Computed values

Y2S3 (#60) by r2SCAN+rVV10 → modulus of rigidity 29 GPa, Young's modulus of elasticity 77 GPa
CaNb2CN2 (#166) by r²SCAN → modulus of rigidity 145 GPa, Young's modulus of elasticity 362 GPa
NbMoO4 (#19), gap: own, wavelength: 589, thickness: 30 by r2SCAN+U with independent particles and r2SCAN+U's gap, where absorption reaches 1 per μm → photon energy at α = 1 × 10⁴ cm⁻¹ 1.25 eV
LiGaTi2O6 (#146) by r²SCAN → modulus of rigidity 84 GPa, Young's modulus of elasticity 216 GPa
ordered CdZr0.125Ti0.875O3 (#146) by r2SCANh (remark: without LO-TO splitting) → maximum zone-center phonon frequency (no LO-TO splitting) 804 cm-1
Ga3AlN4 (Pmn21) by HSE → calculated minimum direct band gap 3.82 eV, calculated band gap in the presence of spin-orbit coupling 3.81 eV; vs experiment: Ga3AlN4 (alloy, P63mc): band gap = 3.95 eV (film, 106 nm, 300 K, spectroscopic ellipsometry)
NaLaSn2(P2S6)2 (#1), gap: HSE06, wavelength: 1550, thickness: 500 by r2SCAN with independent particles and HSE06's gap, where absorption reaches 1 per μm (remark: by direct transitions alone, 0.25 eV above the indirect gap) → photon energy at α = 1 × 10⁴ cm⁻¹ 3.16 eV
Mg2Ni3O8 (#12) by r2SCAN+U → atomic volume 10 Å³/atom
BaNb3VO6 (P4mm) by r²SCAN → atomic volume 13 Å³/atom
Be7SiN6 (#8), temperature: 300 by Boltzmann equation in PET-MAD, on a structure that the potential relaxed and DFT didn't → relative coherence contribution to the lattice thermal conductivity at 300 K (BTE, machine-learned potential) 2.89 %, four-phonon scattering rate normalized to the total rate for heat-carrying phonons at 300 K (BTE with MLP force constants) 5.9 %, phonon mean free path at 50% cumulative lattice thermal conductivity at 300 K (BTE, machine-learning potential) 43.6 nm, κL along a at 300 K (MLIP, BTE) 21.69 W m-1 K-1, MLIP-BTE κl ∥ b at 300 K 23.81 W m-1 K-1, κL along c at 300 K (MLIP-BTE) 18.04 W m-1 K-1
Cd8SbAsP2I4 (#81) by r2SCAN+rVV10 → total magnetic moment per atom 0.0 μB/atom
LiLaMg2 (#216) by isotropic Eliashberg theory in r2SCAN → isotropic Eliashberg Tc (r2SCAN) 0.0 K
MgCd2Sb2 (#137), temperature: 300 by Boltzmann equation in PET-MAD, on a structure that the potential relaxed and DFT didn't → directionally averaged lattice contribution to the thermal conductivity at 300 K (MLFF + BTE) 0.62 W m-1 K-1, BTE-calculated κ_latt in the direction of easiest heat flow at 300 K (ML interatomic potential) 0.67 W m-1 K-1, LTC in the most thermally resistive direction at 300 K from the phonon Boltzmann equation with MLIP force constants 0.53 W m-1 K-1, highest-to-lowest directional ratio of lattice thermal conductivity κl at 300 K obtained by solving the BTE with a machine learning potential (MLP) 1.25, mean lattice contribution to the thermal conductivity at 300 K with all elements monoisotopic (Boltzmann equation, machine-learnt potential) 0.63 W m-1 K-1, average phonon linewidth as a percentage of frequency at 300 K from a BTE calculation with a machine learning potential (MLP) 6.19 %
Bi2O2S (#58) by an optimally tuned hybrid (PBE-based) → tuned fraction of short-range exact exchange 20.5 %, mean-square spread of the Wannier orbital chosen for optimal tuning 3.07 Å²
HgAsO2 (#14) by r2SCAN+rVV10 → total magnetic moment per atom 0.0 μB/atom
AgIn(SeO4)2 (#12) by AMSET without the carriers' screening of phonons (r2SCAN's bands fitted to HSE06's, with spin-orbit coupling) → hole mobility at 900 K (AMSET) 0.0 cm² V⁻¹ s⁻¹, p-type PF_max (AMSET, 900 K) 0.2 μW/(cm K²), AMSET thermopower at 900 K for 10¹⁹ cm⁻³ hole doping 611 μV/K, peak p-type ZT at 900 K with an assumed lattice thermal conductivity 0.02, hole drift mobility along the second-best axis at T = 900 K from AMSET 0.0 cm² V⁻¹ s⁻¹, hole POP scattering rate at 900 K (undoped crystal) 3307.4 per ps
K2AuP (#63) by r²SCAN → compression modulus 25 GPa
Li7MgCu4Ge3Si (P-42m), (111) surface by r2SCAN+rVV10 → surface energy γ 1.0 J/m^2
cubic Mg3P2 by r²SCAN → static k value 11
Ag2PdPtS4 (#55) by r²SCAN → ρ 6.93 g/cm³, energy above the convex hull of competing phases 22 meV atom⁻¹, atomization energy per atom 3.73 eV/atom
CoTiTa2O8 (#71) by r2SCAN+U → compression modulus 212 GPa
SrNiH3 (#194) by r²SCAN → optical transmission window width above the lowest-energy plasmon 0.00 eV, chroma in the L*a*b* color space 9, CIE L* 61, a* (redness/greenness) -9, b* -2, lowest of the three principal plasma energies 1.17 eV
Al3SnGeSb3 (#160) by r2SCAN+rVV10 → modulus of rigidity 33 GPa, Young's modulus of elasticity 82 GPa
NiPtS2(114) surface (#98), spin-restricted by r²SCAN → surface energy γ 1.0 J/m^2